Calculated properties

Formula, Space group, System, Theory, Remark, Result, measured
Li5CuO2Te, P4/mmm, -, MACE-MPA-0 (machine-learned potential), -, heat of formation -1.38 eV/atom, -
FeB-type HfSi, -, -, MS-PBEl, -, cell volume per atom 16.9 A^3/atom, volume 16.97 Å³/atom (diffraction)
Ba2GaO3Br, P4/nmm, -, MACE-MPA-0 (machine-learned potential), doubtful: the cell is unstable against strain in DFT, "C44 6.12 GPa; ν_VRH 0.220; speed of sound (longitudinal, polycrystalline) 2.950 km s⁻¹; isotropic aggregate V_S 1.766 km s⁻¹; Debye temperature derived from elastic moduli 211.5 K", -
BaCaZn2Sn2, Imm2, at 4 GPa, PBEsol, doubtful: it relaxed to a cell whose proportions differ from the given one's by over 8%, mean density of states in a window of roughly ±0.4 eV centred on E_F 0.290 states/eV per atom, -
Mg3Cd2HgTe6, "Cm, no. 8", +3% uniaxial strain along [100], M06-SX, -, theoretical E_g (direct) 1.875 eV, -
YbFe2Ge2, I4/mmm, spins alternating (001) planes, r²SCAN+rVV10, -, largest single-site spin moment (m_max) 2.668 μ_B; E − E_FM (reference started ferromagnetic) 5.68 meV per Fe atom, -
GeSb2Te4, -, "sheet, +2% uniaxial strain along a shortest lattice vector, other dimensions held", PBEsol, doubtful, valence band maximum below the vacuum level 5.12 eV, -
Hf6CSb, "R-3, no. 148", -, PBEsol, -, cell volume per atom 19.5 A^3/atom, -
W4Ta3Mo9, "Pm-3m, no. 221", +1.6% biaxial strain in the (110) plane, PBEsol, -, cell volume per atom 16.1 A^3/atom, -
YRu4Pb6, I-42m, on the lattice of YRu4Sn6, r2SCAN, -, theoretical bandgap 0.00 eV, -
NaCl, "R3m, no. 160", -, PBEsol, -, "C13 15.77 GPa; C33 17.12 GPa; C44 3.17 GPa; ν_VRH 0.438; speed of sound (longitudinal, polycrystalline) 3.515 km s⁻¹; isotropic aggregate V_S 1.169 km s⁻¹", "NaCl (cubic, Fm-3m): Poisson's ratio 0.25 (polycrystal, 293 K); NaCl (halite, Fm-3m): longitudinal speed of sound 4.6 km/s, transverse speed of sound 2.58 km/s"
BaMgF4, "Cmcm, no. 63", "+3% uniaxial strain along [010], other dimensions held", PBEsol, doubtful: two programs disagree under PBEsol, harmonic mean of the directional hole effective masses 7.606 m_e, -
Cs5CoSeO2, "P4/mmm, no. 123", -, r2SCAN, -, net magnetization 0.22 μB/atom, -
CuAgSi4N6, "P-6m2, no. 187", -, r²SCAN+rVV10, -, crystal density 4.758 g/cm3; average nearest-neighbor distance 1.740 angstrom; cell length a 2.932 angstrom; lattice constant c 34.49 angstrom; average distance from the Si site to its 2 nearest neighbors 1.705 angstrom, -
VAu2, "Cmcm, no. 63", +3.6% biaxial strain in the (010) plane, PBEsol, -, net magnetization 0.00 μB/atom, -
MnGaAl2, "I4/mmm, no. 139", -, LDA, without LO-TO splitting, highest Γ-point phonon frequency 402 cm-1, -
Ti5Co6Cu, "Immm, no. 71", -, HSE06, -, theoretical bandgap 0.00 eV, -
C8H12Cl4N4O2V2, "P-1, no. 2", at 0.5 GPa, r²SCAN+D3(BJ), -, net magnetization 0.06 μB/atom, -
ZrGa2-type TiAl2, -, +2.25% shear strain between [001] and [010], PBEsol, -, mean density of states in a window of roughly ±0.2 eV centred on E_F 0.447 states/eV per atom; strain energy per atom 2.549 meV/atom; shear stress component 2.343 GPa, -
Ga4TiO8, "C2/m, no. 12", +4.5% shear strain between [001] and [010], r2SCAN, -, median optical excitation energy 8.461 eV; strain energy per atom 6.004 meV/atom; shear stress component 3.750 GPa, -
LuAlC, "Cmcm, no. 63", -, PET-MAD-S 1.6 (machine-learned potential), -, "arithmetic mean of the Voigt and Reuss shear moduli 95.13 GPa; Hill-averaged Young's modulus 217.6 GPa; ν_VRH 0.144; speed of sound (longitudinal, polycrystalline) 5.415 km s⁻¹; isotropic aggregate V_S 3.493 km s⁻¹; Debye temperature derived from elastic moduli 460.9 K", -
C10H5ClO3, "P-1, no. 2", -, r²SCAN+D3(BJ), -, conduction-band effective mass 6.61 m_e, -
FeCoPt6Ni6, "Cm, no. 8", -, MACE-MPA-0 (machine-learned potential), -, cell volume per atom 13.4 A^3/atom, -
MgPtGa, "I4mm, no. 107", -, MACE-MPA-0 (machine-learned potential), -, heat of formation -0.61 eV/atom, -